Simulation summary

Q: What does r²SCAN give for PtTl2F6 (Fm-3m, cubic)?
A: The atomic volume is 17.5 Å³/atom.

Q: What does r²SCAN give for VNaCs2F6 (R-3m, rhombohedral)?
A: The crystallographic density D_x is 4.39 g/cm³, the signed distance to the hull of all other phases (positive above) is -28 meV atom⁻¹ and the cohesive energy (E_coh) is 4.45 eV/atom.

Q: What does r²SCAN give for GdRe2Si2 (I4/mmm)?
A: The atomic volume is 17.2 Å³/atom.

Task: estimate the GGA-PBE result for NiAsP (Pmn2_1, orthorhombic).
Answer: atomic volume 15.3 Å³/atom

Task: estimate the PBEsol+DMFT at 600 K, paramagnetic result for LaMn3V4O12 (Im-3) (double counting: following, kelvin: 600).
Answer: charge gap of the paramagnetic DMFT solution 0.3 eV, largest long-time local moment (z component, paramagnetic DMFT) 4.0 Bohr magnetons and maximum instantaneous local moment along a single axis (DMFT) 4.02 Bohr magnetons

Task: estimate the r²SCAN result for BaCs2S2 (Ibam, orthorhombic).
Answer: E_form -1.59 eV/atom

Q: What does GGA-PBE give for Bi4OsBr2 (I4/m, tetragonal)?
A: The E_form is -0.22 eV/atom.

Task: estimate the r2SCAN+rVV10 result for GdOI (Pmmn, orthorhombic).
Answer: largest atomic magnetic moment 6.85 Bohr magnetons, magnetisation μ_0M 0.00 T and magnetic energy difference ΔE = E_other − E_FM (lowest-energy other order) -5 meV per magnetic atom

Task: estimate the r²SCAN result for MnYLa2O6 (P2_1/c, monoclinic) (remark: the magnetic order is undecided).
Answer: largest atomic magnetic moment 3.26 Bohr magnetons, magnetisation μ_0M 0.33 T and magnetic energy difference ΔE = E_other − E_FM (lowest-energy other order) 0.0 meV per magnetic atom

Task: estimate the r2SCAN+rVV10 result for NiCs2Se6 (C2/m, monoclinic).
Answer: atomic volume 31.8 Å³/atom

Q: What does GGA-PBE give for TiSb2 (I4/mcm, tetragonal)?
A: The bulk modulus B is 89 GPa.
Measurements on it find a bulk modulus of 91 GPa (CuAl2-type, resonant ultrasound spectroscopy).

Q: What does r2SCAN+U give for NiFeF6 (Fm-3m)?
A: The theoretical E_g is 0.00 eV.

Q: What does r²SCAN give for Al3GaMo2Er (Fmm2, orthorhombic) (remark: 4f moments left out)?
A: The net magnetic moment μ is 0.00 Bohr magnetons per atom.

Q: What does r²SCAN give for Be2NiCo (Fm-3m, cubic)?
A: The crystallographic density D_x is 6.60 g/cm³, the signed distance to the hull of all other phases (positive above) is -4 meV atom⁻¹, the cohesive energy (E_coh) is 4.60 eV/atom and the total density of states (TDOS) at E_F is 0.33 per eV per atom.

Task: estimate the r²SCAN result for RhU2Si3 (P6/mmm, hexagonal).
Answer: atomic volume 19.1 Å³/atom

Q: What does PBEsol+DMFT at 600 K with a fixed double counting, paramagnetic give for NiMoP (P-62m, hexagonal) (double counting: fixed, kelvin: 600)?
A: The charge gap of the paramagnetic DMFT solution is 0.0 eV, the mass renormalisation factor within DMFT is 1.2, the Sommerfeld constant per formula unit calculated within DMFT is 6.8 mJ/(mol K²), the largest long-time local moment (z component, paramagnetic DMFT) is 0.2 Bohr magnetons and the maximum instantaneous local moment along a single axis (DMFT) is 1.76 Bohr magnetons.
In the lab, NiMoP (Fe2P type, P-62m) shows a band gap of 0 eV (a metal, no gap).

Q: What does r2SCAN+rVV10 give for CaSrP2Se6 (R3, rhombohedral)?
A: The crystallographic density D_x is 3.99 g/cm³, the signed distance to the hull of all other phases (positive above) is 74 meV atom⁻¹ and the cohesive energy (E_coh) is 3.78 eV/atom.

Task: estimate the r²SCAN result for wurtz-stannite CdAg2GeS4.
Answer: energy released on O2 uptake 4.00 eV per molecule and first-step gravimetric O2 capacity 5.4 %

Task: estimate the GGA-PBE result for In2MgTe4 (I-4, tetragonal).
Answer: atomic volume 37.0 Å³/atom

Task: estimate the GGA-PBE result for Pt6Ir2B (I4/mmm, tetragonal).
Answer: E_form 0.05 eV/atom

Task: estimate the r²SCAN result for AuNa2Sb (Cmcm, orthorhombic).
Answer: crystallographic density D_x 5.89 g/cm³, signed distance to the hull of all other phases (positive above) -67 meV atom⁻¹ and cohesive energy (E_coh) 2.58 eV/atom

Task: estimate the r²SCAN result for HgLi (Fm-3m, cubic).
Answer: atomic volume 20.6 Å³/atom
Experimentally, HgLi (Pm-3m) has a volume of 17.76 Å³/atom (diffraction).

Q: What does GGA-PBE give for TiCu3CsSe4 (Ama2, orthorhombic)?
A: The crystallographic density D_x is 4.86 g/cm³, the signed distance to the hull of all other phases (positive above) is -13 meV atom⁻¹ and the cohesive energy (E_coh) is 3.75 eV/atom.

Task: estimate the r²SCAN result for Na2KBrF2 (P4/mmm, tetragonal).
Answer: crystallographic density D_x 2.76 g/cm³, signed distance to the hull of all other phases (positive above) 39 meV atom⁻¹ and cohesive energy (E_coh) 3.61 eV/atom